{"formula": "MAX-phase Ta2GaC", "case": "(10-10) facet", "xc": "r2SCAN", "E_surf [J/m^2]": 2.06}
{"formula": "BaSe2", "sg": "C2/c", "xc": "r²SCANh", "volume [A^3/atom]": 33.7, "experimental value": "volume = 33.10 Å³/atom (diffraction)"}
{"formula": "InGe2Te", "sg": "P-3m1, No. 164", "case": "start: r²SCAN", "xc": "G₀W₀@r²SCAN", "smallest direct quasiparticle gap from G0W0 on top of r2SCAN [eV]": 0.53, "ΔE_g (direct minus fundamental, G0W0 from r²SCAN) [eV]": 0.04}
{"formula": "Al2SiTe", "sg": "I-42d, No. 122", "xc": "HSE06+D3", "calculated E_g [eV]": 1.51}
{"formula": "Nb2MoO8", "sg": "Cmm2", "xc": "HSE06", "calculated E_g [eV]": 2.94}
{"formula": "hexagonal La2O3", "xc": "r2SCAN", "formation energy [eV/atom]": -3.68, "experimental value": "formation enthalpy = -3.717 eV/atom (A-type (hexagonal), 298.15 K, combustion calorimetry)"}
{"formula": "Sr3Nb4O8Te", "sg": "C2/m, No. 12", "xc": "PBEsol", "volume [A^3/atom]": 15.3}
{"formula": "TlPbZrTaO6", "sg": "Ama2, No. 40", "xc": "HSE06", "formation energy [eV/atom]": -2.41}
{"formula": "NH4Al6(C3H6ON5)F20·H2O", "sg": "P1, No. 1", "case": "gap: G0W0", "xc": "the Bethe-Salpeter equation (on r²SCAN's bands)", "Bethe-Salpeter binding energy E_b of the first singlet exciton [eV]": 2.501, "energy separation from S_1 to the first bright excitonic state [meV]": 631, "E(first non-dark singlet) − E(S_1) [meV]": 192, "total oscillator strength per unit volume of the lowest-energy bright exciton [per nm³]": 0.27, "oscillator strength f of the lowest-energy bright exciton, maximized over light polarization [per nm³]": 0.8, "ΔE_ST [meV]": 1257.6}
{"formula": "V4NiB4", "sg": "C2/m, No. 12", "case": "(100) facet, no spin", "xc": "r2SCAN", "work function Φ [eV]": 3.39}
{"formula": "NaMgPd3Hg4", "sg": "P6/mmm, No. 191", "xc": "r2SCAN", "formation energy [eV/atom]": -0.28}
{"formula": "NbGe", "sg": "Pnma", "xc": "r2SCAN", "shear modulus [GPa]": 52, "Young's modulus (Y) [GPa]": 138}
{"formula": "BaTaNbO6", "sg": "P6_3, No. 173", "xc": "r²SCANh", "remark": "without LO-TO splitting", "maximum zone-center phonon frequency (no LO-TO splitting) [cm^-1]": 795}
{"formula": "Bi2Ta3Nb3S12", "sg": "P321, No. 150", "case": "temperature: 300", "xc": "r2SCAN", "remark": "without scattering by electrons", "largest principal value of the r2SCAN BTE lattice thermal conductivity tensor at 300 K [W/m-K]": 9.18, "mean κ_lat at 300 K with no phonon–isotope scattering (r2SCAN phonon BTE) [W/m-K]": 6.90, "r2SCAN-BTE κ_l ∥ a at 300 K [W/m-K]": 9.18, "phonon thermal conductivity along b at 300 K from r²SCAN Boltzmann transport calculations [W/m-K]": 9.18, "κ_L along c at 300 K (r2SCAN-BTE) [W/m-K]": 2.22}
{"formula": "InSnTaO6", "sg": "P4_2nm, No. 102", "xc": "r2SCAN", "formation energy [eV/atom]": -2.34}
{"formula": "NaB3C", "sg": "Pnma, No. 62", "xc": "r2SCAN", "volume [A^3/atom]": 8.6}